Crystal & Space group & Case & Theory & Remark & Result & measured \\
\hline
L12 CoNi3 & Pm-3m & - & DFT (LDA) & - & DOS near EF (about ±0.2 eV) 1.505 states/eV per atom; mean Fermi speed 2.357 10⁵ m/s; spin polarisation near the Fermi level -80.65 %; maximum local spin moment 1.768 Bohr magnetons & CoNi3 (alloy, Fm-3m): ordered moment = 1.9 μB (for Co, neutron diffuse scattering) \\
I & - & sheet & DFT-PBE & doubtful & lattice constant b 4.745 Å & - \\
AgCu₂Sn & Pm, no. 6 & - & PET-MAD-S 1.6 (machine-learned potential) & - & incompressibility 100 GPa & - \\
molybdenum mononitride (MoN) & P6₃/mmc, no. 194 & under biaxial strain of -1.6% in the (0001) plane & PET-OMAD-S (machine-learned potential) & - & cell volume per atom 9.6 A^3/atom & unstrained MoN (P63mc): volume = 10.01 Å³/atom (diffraction) \\
ordered Ta₀.₅Nb₂.₅CN₂ & C2/m, no. 12 & - & PET-OMAD-S (machine-learned potential) & without LO-TO splitting & highest-frequency Γ mode without LO–TO splitting 710 cm⁻¹ & - \\
hcp lanthanum metal & P6₃/mmc, no. 194 & under biaxial strain of -0.8% in the (0001) plane & DFT-r2SCAN & - & cell volume per atom 37.5 A^3/atom & unstrained La (Fm-3m): volume = 37.13 Å³/atom (diffraction) \\
WSSe & - & sheet, isotropic in-plane strain of +1% & DFT-PBEsol & - & conduction band minimum below the vacuum level 3.80 eV & - \\
rock-salt AgF & Fm-3m & - & DFT-r2SCAN & doubtful: the gap is so narrow that the bands may be crossed or inverted & theoretical smallest direct gap 1.429 eV & smallest direct gap = 4.63 eV (single crystal, direct transition at zone centre) \\
wurtzite zinc monoselenide & P6₃mc, no. 186 & (0001)-plane biaxial strain: +1.5%, cell clamped out of plane & DFT (LDA) & - & effective mass of electrons 0.08 m_e & unstrained ZnSe (F-43m): electron mass = 0.13 m_e \\
ordered Sn₀.₇₅Ge₀.₂₅ & C2/m, no. 12 & +1.5% [100] uniaxial strain, lateral dimensions fixed & DFT-PBEsol & - & DOS near EF (about ±0.2 eV) 0.467 states/eV per atom; energy difference ΔE with respect to the unstrained lattice 1.674 meV/atom; axial stress under uniaxial loading (tensile positive) 1.603 GPa & - \\
PbZnS₂ & R3̄m, no. 166 & - & DFT-PBE & doubtful: the gap is so narrow that the bands may be inverted & orientationally averaged effective hole mass (harmonic average) 0.299 m_e & - \\
Nb₃IrCo₄B₂ & P4/mbm, no. 127 & - & DFT-PBE & - & magnetic moment per atom 0.00 Bohr magnetons per atom & - \\
TaSnS4 & P2/m & - & r²SCAN+rVV10 & - & DOS near EF (about ±0.2 eV) 0.398 states/eV per atom & - \\
VHfSe2S2 & P3m1 & - & rev-vdW-DF2 & - & cell volume per atom 21.1 A^3/atom & - \\
MnFe₂Pt₄Ni₅ & Pmmm, no. 47 & - & DFT-PBEsol & - & cell length a 3.640 Å; lattice constant b 3.703 Å; unit cell dimension c 11.07 Å; mass per unit volume 13.81 g cm⁻³; mean NN distance 2.551 Å & - \\
HgZn₅STe₅ & P3m1, no. 156 & - & PET-MAD-S 1.6 (machine-learned potential) & - & elastic constant C44 19.20 GPa; Poisson's ratio (Hill) 0.301; polycrystalline longitudinal sound velocity 3.626 km/s; aggregate shear-wave velocity VS 1.935 km/s; ΘD (elastic) 211.7 K & - \\
2H delafossite copper aluminum dioxide & - & -3% [0001] uniaxial strain & DFT-PBEsol & - & cell volume per atom 9.8 A^3/atom & unstrained CuAlO2 (P63/mmc): volume = 9.99 Å³/atom (diffraction) \\
trigonal elemental selenium & - & - & PBE+D3(BJ) & doubtful: it relaxed to a cell whose proportions differ from the given one's by over 8% & cell volume per atom 24.4 A^3/atom & volume = 26.10 Å³/atom (diffraction) \\
spinel lithium manganese(III,IV) oxide & - & - & RPBE & - & DOS near EF (about ±0.4 eV) 0.328 states/eV per atom; spin polarisation near the Fermi level -93.35 %; maximum local spin moment 2.339 Bohr magnetons & - \\
ScInB2O6 & R-3 & -1.2% uniaxial strain along [1-100] & PET-MAD-S 1.6 (machine-learned potential) & - & cell volume per atom 10.2 A^3/atom & - \\
Ca₂AuAlO₄ & P4/mmm, no. 123 & - & RPBE & - & cell volume per atom 13.9 A^3/atom & - \\
Zn₂SO₄ & P2/c, no. 13 & under biaxial strain of +0.75% in the (001) plane & MACE-MPA-0+D3(BJ) (machine-learned potential) & - & cell volume per atom 14.5 A^3/atom & - \\
ordered SrHf₀.₅Zr₀.₅O₃ & Fm3̄m, no. 225 & - & mBJ & - & theoretical smallest direct gap 4.757 eV & - \\
ordered SnS₀.₅Se₁.₅ & - & sheet & DFT-PBE & - & cell length a 3.823 Å; lattice constant b 13.21 Å; mean NN distance 2.669 Å; thickness t measured between outermost atomic centres 3.361 Å & - \\
W₂Pt & Fm3̄m, no. 225 & - & SevenNet-l3i5 (machine-learned potential) & - & elastic constant C11 172.6 GPa; elastic constant C12 293.1 GPa; elastic constant C44 -112.0 GPa & - \\
K₂Br₃ & R3̄c, no. 167 & under an applied pressure of 4 GPa & DFT-r2SCAN & - & cell volume per atom 29.1 A^3/atom & - \\
TeSe & C2, no. 5 & - & optB88-vdW & doubtful: it includes the strain energy of another functional's geometry & ΔHf 0.00 eV/atom & - \\
dipraseodymium trioxide (Pr₂O₃) & P3̄m1, no. 164 & +3% [11̄00] uniaxial strain, lateral dimensions fixed & DFT-PBEsol & - & mean NN distance 2.365 Å; shortest Pr nearest-neighbour distance 2.304 Å; first-shell Pr bond distance (max.) 2.685 Å & - \\
TiPtAl2 & Fm-3m & +0.5% uniaxial strain along [110] & DFT-PBE & - & mass per unit volume 8.091 g cm⁻³; mean NN distance 2.700 Å; shortest Al nearest-neighbour distance 2.699 Å; first-shell Al bond distance (max.) 2.711 Å; mean ε_trans -0.157 % & - \\
CaPb3 & Pm-3m & - & DFT-r2SCAN & - & cell volume per atom 29.8 A^3/atom & volume = 29.25 Å³/atom (diffraction) \\
SrCaTiSnO₆ & Pmmm, no. 47 & under an applied pressure of 7.5 GPa & DFT-PBEsol & - & cell volume per atom 11.9 A^3/atom & - \\
orthorhombic iron monoselenide & Cmme, no. 67 & under biaxial strain of -0.75% in the (001) plane & DFT (LDA) & - & magnetic moment per atom 0.00 Bohr magnetons per atom & - \\